Q: What does PBE0 give for cubic SrF2 (Fm-3m)?
A: The volume is 16.3 Å³/atom.
As measured, it has a volume of 16.26 Å³/atom (diffraction).

Q: What does HSE give for Na3Li(SO4)2·6H2O (R3c)?
A: The volume is 9.8 Å³/atom.

Q: What does LDA give for Li2TiGeO5 (P4/nmm)?
A: The volume is 10.2 Å³/atom.

Task: estimate the r2SCAN+rVV10 result for Ag2Sc (#139).
Answer: volume 18.3 Å³/atom

Q: What does PET-OMat (a learned potential that was trained on PBE), at its own relaxed structure and not DFT's give for ErSi2 (P6/mmm)?
A: The volume is 18.7 Å³/atom.

Task: estimate the B3LYP result for Mn2SrAs2 (#164).
Answer: volume 24.7 Å³/atom

Task: estimate the GGA-PBEsol result for Ag2KSbS4 (#121).
Answer: volume 24.7 Å³/atom
When it is measured, the volume is 25.01 Å³/atom (diffraction).

Q: What does vdW-DF-cx give for OsGe2 (osmium digermanide) (#12)?
A: The volume is 15.6 Å³/atom.

Q: What does rev-vdW-DF2 give for chalcopyrite lithium indium telluride?
A: The volume is 33.5 Å³/atom.

Q: What does r²SCAN give for brannerite-type MgV2O6 (C2/m)?
A: The volume is 11.2 Å³/atom.
When it is measured, the volume is 11.28 Å³/atom (diffraction).

Q: What does LDA give for CoLuC2 (#38)?
A: The volume is 10.7 Å³/atom.

Q: What does r²SCAN give for tetragonal thallium indium ditelluride?
A: The volume is 34.1 Å³/atom.
Experimentally, it has a volume of 32.28 Å³/atom (diffraction).

Task: estimate the revPBE+D3 result for Pb2V3O18Se5 (#62) (remark: D3 may have made this false).
Answer: volume 14.8 Å³/atom
In experiments on Pb2V3O18Se5 (Pnma), the volume is 14.74 Å³/atom (293 K, diffraction).

Task: estimate the BEEF-vdW result for lawrencite (ferrous chloride).
Answer: volume 22.9 Å³/atom
When it is measured, the volume is 21.91 Å³/atom (diffraction).

Task: estimate the vdW-DF-cx result for CrB-type niobium monoboride.
Answer: volume 11.3 Å³/atom
Experiment gives it a volume of 11.39 Å³/atom (diffraction).

Task: estimate the GGA-PBEsol result for PbTl4Te3 (#140).
Answer: volume 31.2 Å³/atom
As measured, it has a volume of 31.96 Å³/atom (diffraction).